First-principles data

With MS-B86bl, we obtain for Cs4SSe in P4/mmm a calculated smallest valence-to-conduction band gap at the same k-point of 2.440 eV.

With HSE06, we obtain for AlGaScN3 in P63mc, No. 186 a calculated smallest valence-to-conduction band gap at the same k-point of 4.187 eV.

Calculations on palmierite-type Nb2Ba3O8 (-3% biaxial strain in the (10-10) plane, other dimensions held) with HSE06 yield a calculated smallest valence-to-conduction band gap at the same k-point of 6.452 eV.

With HSE03+SOC, we obtain for Sc4Se3STe2 in C2, No. 5 (+2% biaxial strain in the (010) plane, other dimensions held) a calculated smallest valence-to-conduction band gap at the same k-point of 1.688 eV, an elastic strain energy of 8.990 meV/atom and an average in-plane stress (tensile positive) of 2.592 GPa.

With HSE06, we obtain for SrMg2Bi2 in P-3m1 a calculated smallest valence-to-conduction band gap at the same k-point of 1.065 eV.

Calculations on TePI in P3m1, No. 156 (on the lattice of TeAsI) with HSE06+D3(BJ) yield a calculated smallest valence-to-conduction band gap at the same k-point of 1.380 eV.

Calculations on Cu3K3P2 in R-3m, No. 166 (at 2 GPa) with HSE06 yield a calculated smallest valence-to-conduction band gap at the same k-point of 2.088 eV.

With revPBE0, we obtain for YNaSeTe in R3m, No. 160 (on the lattice of NaBiSeTe) a calculated smallest valence-to-conduction band gap at the same k-point of 3.936 eV.

Calculations on germanium carbide in R-3m, No. 166 with HSE12s yield a calculated smallest valence-to-conduction band gap at the same k-point of 2.695 eV.

With HSE06, we obtain for Al7PAs6 in R3m, No. 160 a calculated smallest valence-to-conduction band gap at the same k-point of 2.850 eV.

With HSE06, we obtain for MgCs2H4 in I4/mmm, No. 139 a calculated smallest valence-to-conduction band gap at the same k-point of 4.250 eV.

With HSE06, we obtain for AlGaAsSb in P3m1, No. 156 (at 8 GPa) a calculated smallest valence-to-conduction band gap at the same k-point of 1.190 eV.

With HSE06, we obtain for Pb3MgSeSTe2 in Pm, No. 6 a calculated smallest valence-to-conduction band gap at the same k-point of 1.614 eV.

With DD-RSH-CAM, we obtain for AlB4N5 in I-4, No. 82 (at 2 GPa) a calculated smallest valence-to-conduction band gap at the same k-point of 6.935 eV.

Calculations on dimagnesium carbide in Fm-3m, No. 225 (+1.5% biaxial strain in the (001) plane) with DD-r²SCANH yield a calculated smallest valence-to-conduction band gap at the same k-point of 2.321 eV.

Calculations on ordered In0.2Al0.8N in Imm2, No. 44 with BLYP+D3 yield a calculated smallest valence-to-conduction band gap at the same k-point of 2.512 eV. Experiment gives In0.2Al0.8N (alloy, P63mc) a band gap of 4.24 eV (film, along c, 300 K, spectroscopic ellipsometry).